First-principles data

NiAs-type SnCu
functional: DFT (r2SCAN)
atomic volume: 19.0 A^3/atom
experiment: volume 19.33 Å³/atom (diffraction)

RbO3Cl [R3m, no. 160]
functional: DFT (r2SCAN)
remark: doubtful: two programs disagree under PBEsol
lattice constant c: 8.057 angstrom
experiment: a = 6.092, c = 8.173 Å (KBrO3 type)